{"formula": "Ba3Sr", "sg": "Fm-3m", "xc": "DFT-PBEsol", "volume [Å³ per atom]": 56.5}
{"formula": "Mo4Nb3", "sg": "No. 12", "xc": "PET-MAD-S 1.6 (machine-learned potential)", "volume [Å³ per atom]": 16.7}
{"formula": "ordered W0.5Mo0.5S2", "sg": "No. 187", "xc": "GFN1-xTB (tight binding)", "remark": "doubtful: it relaxed to a cell whose proportions differ from the given one's by over 8%", "volume [Å³ per atom]": 17.3}
{"formula": "Ga2AlN3", "sg": "No. 36", "xc": "SevenNet-l3i5+D3(BJ) (machine-learned potential)", "volume [Å³ per atom]": 11.1}
{"formula": "CdZn4S4Se", "sg": "No. 8", "xc": "Stillinger-Weber (force field)", "volume [Å³ per atom]": 21.5}
{"formula": "MgSrO2", "sg": "No. 62", "xc": "rigid-ion Morse (force field)", "volume [Å³ per atom]": 14.1}
{"formula": "AlGaAg2O4", "sg": "No. 164", "xc": "DFT-PBE", "volume [Å³ per atom]": 11.9}
{"formula": "Hf2CN", "sg": "No. 12", "xc": "DFT (LDA)", "volume [Å³ per atom]": 11.6}
{"formula": "monoclinic HfO2", "sg": "P21/c", "experiment": "volume 11.53 Å³/atom (diffraction)", "xc": "SevenNet-l3i5+D3(BJ) (machine-learned potential)", "volume [Å³ per atom]": 11.5}
{"formula": "ordered Sb2Se0.5Te2.5", "sg": "No. 12", "xc": "DFT-PBE", "volume [Å³ per atom]": 33.4}
{"formula": "matlockite-type BaFCl", "sg": "No. 129", "experiment": "volume 23.25 Å³/atom (diffraction)", "xc": "SevenNet-l3i5 (machine-learned potential)", "volume [Å³ per atom]": 24.3}
{"formula": "SnMo2TaSe8", "sg": "No. 187", "xc": "DFT (LDA)", "volume [Å³ per atom]": 20.8}
{"formula": "FeTeS", "sg": "No. 31", "xc": "DFT-PBE", "volume [Å³ per atom]": 17.7}
{"formula": "NbTaNa2O6", "sg": "No. 146", "xc": "DFT-PBEsol", "volume [Å³ per atom]": 11.9}
{"formula": "ordered Cd0.25Zn0.75O", "sg": "No. 8", "xc": "SevenNet-0 (machine-learned potential)", "volume [Å³ per atom]": 13.5}
{"formula": "cubic SrSi2", "experiment": "volume 23.04 Å³/atom (diffraction)", "xc": "DFT (r2SCAN)", "volume [Å³ per atom]": 23.3}
{"formula": "V3Sb2", "sg": "No. 166", "xc": "DFT (LDA)", "volume [Å³ per atom]": 17.0}
{"formula": "SnTiMgO5", "sg": "No. 36", "xc": "rigid-ion Morse (force field)", "volume [Å³ per atom]": 12.3}
{"formula": "diamond cubic Si", "sg": "Fd-3m", "experiment": "volume 20.02 Å³/atom (300 K, diffraction)", "xc": "DFT-PBE", "volume [Å³ per atom]": 20.4}
{"formula": "PtTe2", "sg": "No. 164", "experiment": "volume 24.43 Å³/atom (diffraction)", "xc": "CHGNet 0.3.0 (machine-learned potential)", "remark": "doubtful: it relaxed to a cell whose proportions differ from the given one's by over 8%", "volume [Å³ per atom]": 26.5}
{"formula": "Pt6NiCoSi8", "sg": "No. 8", "xc": "PET-OMat-S (machine-learned potential)", "volume [Å³ per atom]": 14.5}
{"formula": "NiAs-type MnSb", "sg": "No. 194", "experiment": "volume 21.42 Å³/atom (diffraction)", "xc": "DFT-PBE", "volume [Å³ per atom]": 20.3}
{"formula": "InAgY", "sg": "No. 107", "xc": "DFT-PBE", "volume [Å³ per atom]": 23.5}
{"formula": "Ga2NAs", "sg": "No. 8", "xc": "DFT-PBE", "volume [Å³ per atom]": 17.4}